Task: estimate the DFT-r2SCAN result for ordered Ta3W0.875Mo0.125 in Fm-3m, #225.
Answer: volume per atom 17.4 Å³ per atom

Q: What does DFT-r2SCAN give for Ba2NiSn6 in P-3m1, #164?
A: The volume per atom is 29.2 Å³ per atom.

Task: estimate the DFT-HSE06 result for LiO8Pa3 in I4/mmm, #139.
Answer: volume per atom 12.4 Å³ per atom

Task: estimate the DFT-r2SCAN result for ordered AgCd0.5Zn1.5GaS4 in P1, #1.
Answer: volume per atom 21.2 Å³ per atom

Task: estimate the DFT-HSE06 result for TaVO4 in I41md.
Answer: volume per atom 11.0 Å³ per atom

Task: estimate the optB86b-vdW result for ScSbSe3 in R3m.
Answer: volume per atom 25.4 Å³ per atom

Q: What does DFT-r2SCAN give for Cd3O6S in P-1, #2?
A: The volume per atom is 14.0 Å³ per atom.

Task: estimate the r2SCAN+rVV10 result for LiSc3Te4 in I4/mmm, #139.
Answer: volume per atom 25.1 Å³ per atom

Task: estimate the DFT-r2SCAN result for Mn2Ru3Al4 in P-3m1.
Answer: volume per atom 13.6 Å³ per atom

Task: estimate the r2SCAN+rVV10 result for Cd(C6H4N5)2·2H2O in P2_1/c, #14.
Answer: volume per atom 9.5 Å³ per atom
In the lab, it shows a volume of 9.88 Å³/atom (296 K, diffraction).

Task: estimate the DFT-r2SCAN result for BaCuSn3 in I4mm, #107.
Answer: volume per atom 26.9 Å³ per atom

Q: What does DFT-r2SCAN give for beta-NOTa in P2_1/c, #14?
A: The volume per atom is 10.7 Å³ per atom.
Experimentally, it has a volume of 10.66 Å³/atom (diffraction).

Q: What does DFT-r2SCAN give for AgB16P16Si31 in C2, #5?
A: The volume per atom is 15.3 Å³ per atom.

Task: estimate the DFT-r2SCAN result for CCoTh2 in Cmcm, #63.
Answer: volume per atom 19.8 Å³ per atom

Q: What does DFT-r2SCAN give for La3Ni3Si7 in Amm2, #38?
A: The volume per atom is 17.6 Å³ per atom.

Task: estimate the DFT-r2SCAN result for Sr5PbNb36O96 in C2.
Answer: volume per atom 13.0 Å³ per atom